Simulation summary

When a neutral As-on-Ga antisite (site 2 of 3) in In3Ga3P5As in Pm (24-atom cell) is calculated with r2SCAN meta-GGA, the average outward displacement of the defect's nearest neighbors is 0.104 angstrom and the largest host-atom relaxation distance is 0.205 angstrom.

When Al8Cu in #139 is calculated with rev-vdW-DF2, the calculated band-gap energy is 0.0 eV.

When the (110) facet of NiScSn in #216 (10.8 Å thick layer) is calculated with vdW-DF-cx, the DOS within ~0.2 eV of E_F is 0.760 states/eV per atom.

When the (110) surface of Mg5Ag4Cu in P4/mmm (9.1 Å film) is calculated with HSE06 hybrid DFT, the calculated band-gap energy is 0.0 eV.

When a neutral Sn interstitial in MgLaSn in P31m (27-atom cell, from the pure elements) is calculated with GGA-PBEsol, the E_f is 1.2 eV.

When a neutral Te-on-In antisite in Ni2InTe in Pbcm (32-atom cell, from the pure elements) is calculated with HSE06 hybrid DFT (remark: doubtful: it includes the strain energy of another functional's geometry), the E_f is -0.4 eV.

We ran PET-MAD-S 1.6 (machine-learned potential) on GePbC in P-3m1 and found that its volume per atom is 20 Å^3/atom.

We ran GGA-PBEsol on a substitutional Mn impurity at the Co site in Co3Mo2Rh3 in #187 (substituted fraction x = 1/9) and found that its energy of substitution is 0.0 eV.

We ran r2SCAN+SOC on the (010) facet of Cu5Pd6V in #65 (5.8 Å thick layer) and found that its workfunction is 4.6 eV.

In the lab, AuTm (Pm-3m) shows a volume of 21.80 Å³/atom (diffraction). We ran r2SCAN meta-GGA on CsCl-type AuTm in #221 and found that its volume per atom is 23 Å^3/atom.

We ran HISS on the (100) facet of Cu3Ge (copper germanide) in #139 (7.3 Å thick layer) and found that its calculated band-gap energy is 0.0 eV.

When a substitutional Te impurity at the Ta site in B-tantalum pentoxide (substituted fraction x = 1/8) is calculated with HLE17, the calculated occupied-unoccupied gap is 0.000 eV.

We ran r2SCAN+D4 on a neutral vacancy on the Cd sublattice in Cd2Hg5Te7 in #119 (28-atom cell, μ_i = μ_i(pure element)) (remark: doubtful: it includes the strain energy of another functional's geometry) and found that its E_f is 2.8 eV.

We ran optB88-vdW on the (11-20) facet of CdCl6CrTl in #149 (9.7 Å thick layer) and found that its valence band maximum below the vacuum level is 6.6 eV.

We ran HSE12s on an ultrathin sheet of Hf2SSe5Ta in #8 (1 ML) and found that its calculated band-gap energy is 0.0 eV.

We ran r2SCAN meta-GGA on the (110) surface of ScCoPdAl in F-43m (8.7 Å film) and found that its DOS within ~0.2 eV of E_F is 0.466 states/eV per atom, its spin polarization ratio near the Fermi energy is 10.14 % and its maximum atom-resolved spin moment is 1.370 μB.

When a substitutional Cu impurity at the Cd site (site 2 of 6) in Cd8S7Se in #25 (substituted fraction x = 1/16) is calculated with r2SCAN+rVV10, the net spin magnetization integrated over the cell is 0.996 μB and the maximum atom-resolved spin moment is 0.360 μB.

We ran PET-OMat-S (machine-learned potential) on a neutral vacancy on the Tb sublattice in As2CuTb in #129 (32-atom cell, μ_i = μ_i(pure element)) and found that its E_f is 4.6 eV.

We ran r2SCAN meta-GGA on the (101) surface of Nb4CoAs in P4/mcc (7.8 Å film) and found that its average nearest-neighbor distance is 2.524 angstrom, its film thickness (nucleus to nucleus) is 6.685 angstrom and its shortest interatomic distance is 2.360 angstrom.

When a substitutional Co impurity at the Cu site (6-fold site) in Cu4GaP10 in #160 (substituted fraction x = 1/8) is calculated with r2SCAN meta-GGA, the energy of substitution is 0.1 eV.

When a substitutional Co impurity at the Ni site (6-fold site) in InLaNi in #157 (substituted fraction x = 1/9) is calculated with HSE06 hybrid DFT, the DOS within ~0.4 eV of E_F is 0.591 states/eV per atom.

We ran MACE-MPA-0 (machine-learned potential) on As8CdZn in #2 (remark: doubtful: the cell and its end members may not have kept one structure) and found that its ΔH_mix relative to CdAs4 (P21/c) and ZnAs4 (P21/c) is 2.909 meV atom⁻¹.

We ran vdW-DF-C09 on the (110) facet of GeNiRh2 in #225 (6.2 Å thick layer) and found that its workfunction is 4.9 eV.

We ran r2SCAN meta-GGA on a substitutional Ca impurity at the Ir site in CuAu-type IrNb (substituted fraction x = 1/16) and found that its DOS within ~0.4 eV of E_F is 0.723 states/eV per atom.